{"compound": "TaNi₂Ru", "space_group": "No. 123", "system": "(100)-oriented surface, no spin", "method": "DFT (PBEsol)", "γ_surf [J/m2]": 3.1}
{"compound": "Zr₂W₃Re", "space_group": "No. 51", "system": "(101)-oriented surface", "method": "r2SCAN meta-GGA", "γ_surf [J/m2]": 3.2}
{"compound": "Os₂TiSi", "space_group": "No. 225", "method": "HSE06 hybrid DFT", "calculated E_gap [eV]": 0.6}
{"compound": "NdIr2Si2", "space_group": "I4/mmm", "system": "(001) surface", "method": "r2SCAN meta-GGA", "γ_surf [J/m2]": 1.6}
{"compound": "Ti2Pt3AuAl14", "space_group": "Amm2", "method": "r2SCAN meta-GGA", "total magnetic moment per atom [μB/atom]": 0.0}
{"compound": "Al4SbAs3", "space_group": "P63mc", "method": "r²SCAN+rVV10", "density [g/cc]": 3.89, "formation energy with respect to competing phases [meV/atom]": 27, "cohesive energy (E_coh) [eV per atom]": 3.86}
{"compound": "VAlSi30C32", "space_group": "P-43m", "method": "DD-r²SCANH", "calculated E_gap [eV]": 2.4}
{"compound": "InVTe2O8", "space_group": "P21/c", "method": "r²SCAN+rVV10", "total magnetic moment per atom [μB/atom]": 0.0}
{"compound": "YFeB2", "space_group": "Pnma", "system": "(112) surface", "method": "r2SCAN meta-GGA", "work function φ [eV]": 3.5}
{"compound": "Zn2PtRu3O12", "space_group": "Cmmm", "method": "r2SCAN meta-GGA", "total magnetic moment per atom [μB/atom]": 0.0}
{"compound": "LiTi₃O₄", "space_group": "No. 139", "method": "r2SCAN meta-GGA", "formation energy from the elements [eV per atom]": -2.7}
{"compound": "CuAlSi₂As₄", "space_group": "No. 82", "method": "HSE06 hybrid DFT", "total magnetic moment per atom [μB/atom]": 0.0}
{"compound": "Sr₃SnSeS₃", "space_group": "No. 8", "method": "r2SCAN meta-GGA", "formation energy from the elements [eV per atom]": -1.9}
{"compound": "ZrSiSe (zirconium silicon selenide)", "space_group": "No. 139", "method": "r²SCAN+rVV10", "cell volume per atom [Å3/atom]": 18, "experimental value": "ZrSiSe (P4/nmm): volume = 18.30 Å³/atom (diffraction)"}
{"compound": "CuGaSiTe₄", "space_group": "No. 7", "method": "r²SCAN+rVV10", "cell volume per atom [Å3/atom]": 29}
{"compound": "BaZr₆Pb", "space_group": "No. 63", "method": "DFT (PBEsol)", "total magnetic moment per atom [μB/atom]": 0.0}